With RPA@r²SCAN, we obtain for γ-TiAl [P4/mmm] a formation energy from the elements of -0.41 eV/atom. In the lab, it shows a formation enthalpy of -72.7 kJ/mol, or -0.377 eV per atom.
With r²SCAN, we obtain for Al3Pt2 [#164] a formation energy from the elements of -1.09 eV/atom. Experimentally, it has a formation enthalpy of -475 kJ/mol (quoted from the de Boer and Pretorius compilations).